| Formula | Symmetry | System | Functional | Remark | Result | observed |
|---|---|---|---|---|---|---|
| Nb1 Os1 Sb1 | F-43m, cubic | - | HSEsol | - | calculated lowest direct bandgap 2.24 eV; calculated E<sub>g</sub> (with SOC) 0.82 eV; crystallographic density D<sub>x</sub> 11.66 g/cm³; E<sub>compound</sub> − E<sub>competing</sub> phases -151 meV/atom | - |
| As2 Ir2 K1 Mn4 | P4/mmm, tetragonal | - | r²SCAN | - | shear modulus μ 43 GPa; Young modulus 102 GPa | - |
| Al1 Nd1 Ni1 | P-62m, hexagonal | - | r²SCAN | 4f moments left out | magnetic moment per atom 0.00 μB per atom | saturation moment per atom = 0.533 μB (Fe2P type, printed per rare-earth atom) |
| Br6 Cs3 Sc1 | R-3c, rhombohedral | - | r2SCAN+rVV10 | - | cell volume per atom 41.3 Å^3/atom | - |
| (0001)-oriented Ca1 Hf2 N4 Zr1 surface | R-3m, rhombohedral | - | r²SCAN | - | work function φ 3.29 eV | - |
| Sr9Bi2Te6 | P-1 | neutral Te vacancy | r2SCAN+rVV10 | - | vacancy-induced change in total magnetic moment 0.00 μB | - |
| W3Te3Se2S | Pnnm | - | r2SCAN+rVV10 | - | B<sub>0</sub> 45 GPa | - |
| (311)-oriented Ge1 Pt1 Th1 surface | F-43m, cubic | - | r²SCAN | may be polar | γ<sub>surf</sub> 1.47 J/m^2 | - |
| (010)-oriented Bi2 Cs4 O5 surface | P-1, triclinic | - | r2SCAN+rVV10 | perhaps lowered by a distortion | γ<sub>surf</sub> 0.28 J/m^2 | - |
| CoNi2OsRh2Pt3 | I4mm | - | r²SCAN | - | crystallographic density D<sub>x</sub> 15.93 g/cm³; E<sub>compound</sub> − E<sub>competing</sub> phases 23 meV/atom; crystal binding energy relative to isolated atoms 5.64 eV per atom; DOS(E<sub>F</sub>) 0.94 per eV per atom | - |
| 6H-silicon carbide | - | - | HSE06+D3 | - | cell volume per atom 10.1 Å^3/atom | volume = 10.36 Å³/atom (6-layer polytype, diffraction) |
| Ba4GaON3 | Pbca | - | r²SCAN | - | crystallographic density D<sub>x</sub> 5.87 g/cm³; E<sub>compound</sub> − E<sub>competing</sub> phases 50 meV/atom; crystal binding energy relative to isolated atoms 4.24 eV per atom | - |